{"formula": "Mg2RhAu3", "sg": "Pm, #6", "xc": "r2SCAN meta-GGA", "CIE L*": 81, "redness (a*)": 0.00, "color parameter b*": 0.00, "CIELAB chroma C*": 0.00}
{"formula": "scheelite-type BaMoO4", "sg": "I41/a, #88", "xc": "r²SCAN + spin-orbit coupling", "valence-band spin splitting Δv [meV]": 0.00, "k-linear spin-splitting coefficient of the valence band [eV Å]": 0.00, "spin splitting ΔCB [meV]": 0.00, "conduction-band spin-splitting coefficient α [eV Å]": 0.00}
{"formula": "vacancy-ordered double perovskite Rb2TeCl6", "sg": "Fm-3m", "expt.": "density = 3.144 g/cm³ (K2PtCl6 type, 298 K, under toluene, pycnometry), formation enthalpy = -1231 kJ/mol, or -1.418 eV/atom (powder, 298 K, solution calorimetry in hydrochloric acid)", "xc": "r²SCAN+rVV10", "E above hull [meV atom⁻¹]": 0.0, "cohesive energy (E_coh) [eV atom⁻¹]": 2.90, "density [g/cm3]": 3.25, "formation enthalpy with spin-orbit coupling [eV atom⁻¹]": -1.551}
{"formula": "LaMgIrIn3", "sg": "Pmma, #51", "xc": "r2SCAN meta-GGA", "mean atomic volume [Å³ per atom]": 23.0}
{"formula": "La6RhPd5", "sg": "Immm, #71", "xc": "r2SCAN meta-GGA", "average Bader charge of La [e]": 1.37, "average Bader charge of Rh [e]": -1.59, "average Bader charge of Pd [e]": -1.33}
{"formula": "Sc2Ir2Zn", "sg": "Immm, #71", "xc": "r2SCAN meta-GGA", "bare intraband plasma frequency ħω_p [eV]": 4.14, "minimum unscreened plasma energy over polarizations [eV]": 3.16, "energy of the lowest plasmon mode [eV]": 12.38, "αs (opaque sample) [%]": 46, "T_lum (film thickness 10 nm) [%]": 31, "energy width ΔE of the hyperbolic window [eV]": 0.00}
{"formula": "V3CoRu2", "sg": "P4/mmm, #123", "xc": "r2SCAN meta-GGA", "formation energy [eV atom⁻¹]": -0.27}
{"formula": "Cs2Li2PaTe4", "sg": "C2/m", "xc": "r²SCAN+rVV10 shifted to the HSE06 gap", "calculated optical absorption onset relative to Eg [eV]": 1.14, "direct optical absorption onset E_onset at 10 μm⁻¹ [eV]": 3.62, "α at 589 nm (direct transitions only) [per μm]": 0.00, "limiting efficiency of a 0.5-micrometre-thick solar cell based on the direct absorption spectrum [%]": 5.0}
{"formula": "NaCa2ReN4", "sg": "Pmn21, #31", "xc": "r2SCAN meta-GGA", "Ca quadrupolar coupling constant CQ (absolute value) [MHz]": 2.23, "highest zero-field quadrupole resonance frequency of the Ca nuclei [MHz]": 0.447, "EFG Vzz (Re) [×10²¹ V/m²]": 20.0, "asymmetry parameter η of the Re EFG tensor": 0.41, "Re quadrupolar coupling constant CQ (absolute value) [MHz]": 938, "highest zero-field quadrupole resonance frequency of the Re nuclei [MHz]": 273}
{"formula": "SrPtGa4", "sg": "Cmcm, #63", "xc": "r2SCAN meta-GGA", "mean atomic volume [Å³ per atom]": 19.6}
{"formula": "YZnPO", "sg": "P4/nmm, #129", "xc": "r2SCAN meta-GGA", "mean atomic volume [Å³ per atom]": 16.3}
{"formula": "BaCaFeSe3", "sg": "Cmcm, #63", "xc": "r²SCAN+rVV10", "E above hull [meV atom⁻¹]": 54, "cohesive energy (E_coh) [eV atom⁻¹]": 4.58, "density [g/cm3]": 4.83}
{"formula": "wolframite InNbO4", "expt.": "bulk modulus = 179 GPa (powder, synchrotron X-ray diffraction under pressure)", "xc": "r2SCAN meta-GGA", "band-gap shift per unit pressure [meV/GPa]": 25.1, "calculated band gap volume deformation potential [eV]": -4.56, "bulk modulus (K) [GPa]": 181}
{"formula": "Ir4PdIn5", "sg": "P4/mmm, #123", "xc": "r2SCAN meta-GGA", "ρλ along the worst axis [×10⁻¹⁶ Ω m²]": 15.5}
{"formula": "BaCuSnSb", "sg": "Cmcm, #63", "xc": "r²SCAN+rVV10", "energy width ΔE of the hyperbolic window [eV]": 0.00, "average interband contribution to Im(ε) in the 800–2500 nm range": 28}
{"formula": "Ba3In2Sb4", "sg": "C2/c", "xc": "r²SCAN+rVV10", "electron density-of-states effective mass [m0]": 0.66, "CB effective density of states at 300 K [cm^-3]": 1.4e+19, "E_CB2 − E_CB1 [eV]": 0.07, "hole effective mass mp* [m0]": 0.34, "valence band DOS mass [m0]": 0.37, "Nv at 300 K [cm^-3]": 5.7e+18}